Simulation summary

Calculations on triclinic MgBi4O8 in P-1, triclinic with MACE-MPA-0 (machine-learned potential) yield a volume per atom of 15.9 A^3/atom.
Calculations on ZrRh2Ga in Immm with r²SCAN (remark: doubtful: two programs disagree under PBEsol) yield a c-axis lattice parameter of 6.969 Å.
Calculations on tetragonal Fr2NaScBr2Cl4 in I4/mmm, tetragonal with r²SCAN+SOC yield a calculated direct gap Eg,dir of 3.884 eV.
Calculations on trigonal In3NAsSb in P3m1, trigonal (-0.5% [1-100] uniaxial strain) with r²SCAN (remark: doubtful) yield a direction-averaged Drude plasma frequency of 2.030 eV.
With GGA-PBEsol, we obtain for tetragonal HfNbTi2N4 in I4/mmm, tetragonal a bulk elastic modulus of 301 GPa.
Calculations on cubic WMnMoAl in F-43m, cubic (at the lattice parameters of WMnFeAl) with r²SCAN yield a magnetization M of 0.49 μ_B/atom.
With HSE, we obtain for tetragonal ordered Sn0.5Si0.5S2 in I-4, tetragonal a formation energy of -0.55 eV per atom.
Calculations on hexagonal Hf2Zr2Al3 in P6/mmm, hexagonal with BLYP yield a formation energy of -0.39 eV per atom.
Calculations on tetragonal MgCdSi2P4 in I-4, tetragonal with r²SCAN yield a volume per atom of 21.0 A^3/atom.
Calculations on CdPbGeO4 in Pmc21 (-0.8% biaxial strain in the (100) plane) with GGA-PBEsol yield a density of electronic states g(E) within roughly 0.4 eV on either side of the Fermi level of 0.139 states/eV per atom, an elastic strain energy of 0.613 meV per atom and a ⟨σ∥⟩ (tension positive) of -0.839 GPa.
With PET-OMat-S (machine-learned potential), we obtain for monoclinic TaNi in P21/m, monoclinic a formation energy of -0.19 eV per atom.
With r²SCAN, we obtain for tetragonal ordered Ba0.5Sr0.5Cu in P4/mmm, tetragonal (at the lattice parameters of BaSrZn2) a (ρλ)_ab of 15.19 10⁻¹⁶ Ω m² and an out-of-plane (c-axis) ρλ product of 15.54 10⁻¹⁶ Ω m².
With GGA-PBEsol, we obtain for TaVMoRu in P4mm a formation energy of -0.26 eV per atom.
With BLYP, we obtain for tetragonal MnFe2Co3 in P4/mmm, tetragonal (under biaxial strain of +2.4% in the (110) plane) a density of electronic states g(E) within roughly 0.2 eV on either side of the Fermi level of 0.418 states/eV per atom, a spin polarization near the Fermi level of -9.45 % and a maximum spin magnetic moment on a single atom of 3.228 μB.
Calculations on rhombohedral In3AlSb2As2 in R3m, rhombohedral with optB86b-vdW yield a calculated band gap of 0.00 eV.
Calculations on tetragonal La2PdZnAs2O2 in P-4m2, tetragonal (+1.6% strain along [100], no Poisson relaxation) with HSE yield a calculated band gap of 0.00 eV.
With r²SCAN, we obtain for rhombohedral NbMo2C2 in R-3m, rhombohedral a density of electronic states g(E) within roughly 0.2 eV on either side of the Fermi level of 0.496 states/eV per atom.
With optB88-vdW, we obtain for monoclinic AsSeCl in P21/m, monoclinic (remark: without LO-TO splitting) a highest Γ-point phonon frequency of 260 1/cm.
With HISS, we obtain for tetragonal CaY3 in P4/mmm, tetragonal (remark: doubtful: it includes the strain energy of another functional's geometry) a structural energy difference relative to the P-6m2 form of 50.98 meV per atom.
With MACE-MPA-0 (machine-learned potential), we obtain for tetragonal Mg3Y2Lu in P4/mmm, tetragonal a frequency of the lowest Γ-point optical mode (negative values denote imaginary frequencies) of 66.58 1/cm.
Calculations on cubic TiCu2Ga in Fm-3m, cubic with SCAN yield a formation energy of -0.32 eV per atom.
With PET-OMAD-S (machine-learned potential), we obtain for hexagonal platinum in P63/mmc, hexagonal a volume per atom of 15.0 A^3/atom. Experiment gives Pt (Fm-3m) a volume of 15.08 Å³/atom (diffraction).
With GFN1-xTB (tight binding), we obtain for wurtzite indium phosphide in P63mc, hexagonal (+1.5% [1-100] uniaxial strain) a volume per atom of 26.9 A^3/atom. In experiments on unstrained InP (F-43m), the volume is 25.27 Å³/atom (diffraction).
Calculations on monoclinic Ba2Zn3CdO6 in C2, monoclinic with WC yield an effective mass of electrons of 0.27 m0.
Calculations on InZn2 in R-3m with MACE-MPA-0 (machine-learned potential) (remark: without LO-TO splitting) yield a highest Γ-point phonon frequency of 151 1/cm.
With r²SCAN+D4, we obtain for monoclinic CsRbTlInO4 in P2/m, monoclinic (remark: doubtful) a hole effective mass (harmonic mean over directions) of 1.271 m0.
Calculations on In4GaP4Sb in Imm2 with evGW0@r²SCAN yield a calculated band gap of 0.85 eV.
With r²SCAN, we obtain for CdZn5Se2Te4 in P3m1 a formation energy of -0.63 eV per atom.
Calculations on 1T-tantalum diselenide in P-3m1, trigonal with rVV10 yield a density of electronic states g(E) within roughly 0.4 eV on either side of the Fermi level of 0.520 states/eV per atom.
With HSE, we obtain for hexagonal barium aluminate in P6322, hexagonal (sheared by +3.6% between the [1-100] and [0001] axes) a calculated band gap of 5.68 eV. When unstrained BaAl2O4 (P63) is measured, the band gap is 5.8 eV (approximate).
Calculations on orthorhombic Nb5Cr in Cmmm, orthorhombic (under biaxial strain of -3.6% in the (010) plane) with SevenNet-l3i5 (machine-learned potential) yield a frequency of the lowest Γ-point optical mode (negative values denote imaginary frequencies) of 87.61 1/cm.
With r²SCAN, we obtain for Cd5Cu in Pmmm (on the lattice of Ag5Cu) an average distance from each atom to its closest neighbor of 2.768 Å and a mean distance d_avg of the 12 nearest atoms from the Cd site of 2.864 Å.